Computed values

Calculations on intermetallic HfZrNi2Au (space group Cmmm) ((001) in-plane biaxial strain of +2%, no out-of-plane cell relaxation) with BEEF-vdW (remark: doubtful) yield an average DOS within approximately ±0.2 eV of the Fermi level of 0.696 states/eV per atom.
With PET-OMAD-S (machine-learned potential), we obtain for magnesium cadmium zinc sulfide (Mg2CdZnS4) (space group P3m1) (P3m1 ordering, 40% unlike pairs) a volume per atom of 22.2 Å3/atom.
Calculations on tetragonal urea (CH4N2O) with rVV10 yield a computed energy gap of 4.69 eV. Measurements on it find an optical gap of 6.18 eV (optical data).
With HSE06, we obtain for rock-salt GaN (space group Fm-3m) a K0 of 251 GPa. In experiments on it, the bulk modulus is 208 GPa (NaCl type, bulk material, high-pressure phase, high-pressure X-ray diffraction).
With r²SCAN, we obtain for manganese copper antimonide (Mn2Cu9Sb) (space group P4/mmm) (external pressure of 4.5 GPa) an average DOS within approximately ±0.4 eV of the Fermi level of 0.342 states/eV per atom, a spin polarisation near the Fermi level of -27.79 % and a largest local spin magnetic moment μ_spin of 3.935 μB.
Calculations on lead manganese tungstate (Pb2MnWO6) (space group Fm-3m) with PBEsol+DMFT yield a largest long-lived d-shell local moment in the paramagnetic state of 4.772 μB and a largest instantaneous d-electron local moment of 4.795 μB.
With r²SCAN, we obtain for Sn5STe4 (space group R-3m) (+2% (10-10) biaxial strain) an E(ε) − E(0) of 5.673 meV/atom and a mean in-plane stress σ∥ (positive = tensile) of 1.467 GPa.
Calculations on samarium silver germanide (SmAg2Ge2) (space group I4/mmm) (-1% (001) biaxial strain) with r²SCAN yield a volume per atom of 20.4 Å3/atom.
With N12, we obtain for MoCr2InB4 (space group Pmmm) a volume per atom of 10.0 Å3/atom.
With LAK, we obtain for thallium indium iodide (TlIn4I5) (space group R-3m) (remark: doubtful) an electron band mass of 0.30 m_e.
Calculations on silver copper indium sulfide (Ag2CuInS4) (space group Fmm2) with PBEsol+DMFT yield a largest long-lived d-shell local moment in the paramagnetic state of 0.026 μB, a largest instantaneous d-electron local moment of 0.451 μB and a m*/m_band of 1.006.
With PET-OMat-S (machine-learned potential), we obtain for TiCr5Ga2 (space group P-4m2) (+3% uniaxial strain along [100], other dimensions held) an E(ε) − E(0) of 9.125 meV/atom and a uniaxial stress (+ tensile, − compressive) of 7.303 GPa.